Calculations on YSn2 (Cmce) with SevenNet-0 (machine-learned potential) yield a volume of 27.4 A^3/atom.
Calculations on ScAlO3 (R32) (+1.5% biaxial strain in the (11-20) plane) with DFT-PBEsol yield a volume of 10.2 A^3/atom. Measurements on unstrained ScAlO3 (Pnma) find a volume of 9.30 Å³/atom (293 K, diffraction).